Simulation summary

| compound | space group | system | theory | remark | result | expt. |
|---|---|---|---|---|---|---|
| monoclinic Au2CdSnS3Se | Cm, no. 8 | - | HSE | - | calculated band gap 1.0 eV | - |
| Ba4RhAsBr2 | P2/m | - | GGA-PBEsol | - | bulk modulus 30 GPa | - |
| ZrSi2C3 | Imm2 | - | GGA-PBEsol | doubtful: the gap is so narrow that the bands may be inverted | mean electron mass 0.32 electron masses | - |
| hexagonal NbTaRuC | P-6m2, no. 187 | - | PET-OMAD-S (machine-learned potential) | - | volume 14 Å³ per atom | - |
| rhombohedral Sr2MgAu | R3m, no. 160 | - | PET-OMat-S (machine-learned potential) | - | shear modulus (Hill average) 7.83 GPa; Young's modulus (Hill average) 20.52 GPa; elastic constant C11 32.75 GPa; elastic constant C12 18.18 GPa; elastic constant C13 11.64 GPa; elastic constant C33 20.79 GPa | - |
| tetragonal TaV2Ga | P4/mmm, no. 123 | - | r²SCAN | - | density of states within about 0.2 eV of the Fermi level 0.729 states/eV per atom; mean Fermi velocity 2.637 10⁵ m/s; Drude plasma energy (mean over directions) 3.354 eV; Drude plasma energy (in the basal plane) 3.291 eV; Drude plasma energy (along c) 3.478 eV; resistivity times mean free path, ρλ (mean over directions) 14.56 10⁻¹⁶ Ω m² | - |
| tetragonal KAu2P2 | I4/mmm, no. 139 | on the lattice of KRh2P2 | HSE | - | calculated band gap 0.0 eV | - |
| rhombohedral NaBiS2 | R3m, no. 160 | - | HSE | - | calculated band gap 1.9 eV | NaBiS2 (alloy, Fm-3m): band gap 1.4 eV (nanostructure, optical absorption) |
| orthorhombic Hf3VO8 | Immm, no. 71 | - | r²SCAN | - | energy of formation -3.4 eV per atom | - |
| tetragonal Ti3CoRh2 | P4/mmm, no. 123 | - | BEEF-vdW | - | calculated band gap 0.0 eV | - |
| tetragonal SiGe9 | I-4m2, no. 119 | +0.8% uniaxial strain along [110] | GFN1-xTB (tight binding) | - | volume 24 Å³ per atom | - |
| rhombohedral SrCoF6 | R-3m, no. 166 | +0.75% uniaxial strain along [1-100] | GGA-PBEsol | - | density of states within about 0.2 eV of the Fermi level 0.775 states/eV per atom; spin polarisation near the Fermi level -99.97 %; largest spin moment on one atom 0.734 μB | - |
| Nb2CSb MAX phase | P63/mmc | - | SevenNet-l3i5 (machine-learned potential) | without LO-TO splitting | top optical phonon 535 cm⁻¹ | - |
| Cd3HgSb4As2P2 | Cm | - | HSE | - | density of states within about 0.4 eV of the Fermi level 0.339 states/eV per atom; energy of mixing from Cd3HgSb4As4 and Cd3HgSb4P4 in the R3m structure 3.694 meV/atom | - |
| MgS | P63mc | at 10 GPa | r2SCAN+D3(BJ) | - | mean electronic relative permittivity 3.835; long-wavelength refractive index (mean over directions) 1.958; birefringence (extraordinary less ordinary index) 0.003 | MgS (halite type, Fm-3m) at ambient pressure: refractive index 2.272 (at 589 nm); MgS (rock-salt, Fm-3m) at ambient pressure: electronic permittivity 5.11 |
| orthorhombic CuNCO | Cmcm, no. 63 | - | HSE06+D3 | - | highest zone-centre vibration of the computed cell 2282 cm⁻¹ | - |
| Co3Al2Ge | Cmmm | - | PET-OMat-S (machine-learned potential) | - | bulk modulus 166 GPa | - |
| monoclinic CsRbK2Au2Sb2 | Pm, no. 6 | -1.5% biaxial strain in the (001) plane, other dimensions held | GGA-PBEsol | without LO-TO splitting | top optical phonon 183 cm⁻¹ | - |
| rhombohedral CsTlI2 | R3m, no. 160 | - | r²SCAN | - | static permittivity 9 | - |
| tetragonal CaHfPt2 | P4/mmm, no. 123 | on the lattice of CaHfNi2 | HSE | - | density of states within about 0.2 eV of the Fermi level 0.386 states/eV per atom; mean Fermi velocity 7.417 10⁵ m/s | - |
| LaCoCd5 | P4/mmm | on the lattice of LaCoIn5 | HSE | doubtful: the cells may be in different spin or electronic states, so their differences needn't come from the stated change; without LO-TO splitting | top optical phonon 190 cm⁻¹ | - |
| monoclinic Ca2ZrTiO6 | C2/m, no. 12 | - | LDA | - | mean electronic relative permittivity 5.403; long-wavelength refractive index (mean over directions) 2.324 | - |
| monoclinic Ba3SrSn2Te6 | Cm, no. 8 | - | GGA-PBEsol | - | static permittivity 26 | - |
| triclinic In2Ga4NP4As | P1, no. 1 | - | r2SCAN+D3(BJ)+SOC | - | mean electron mass 0.09 electron masses | - |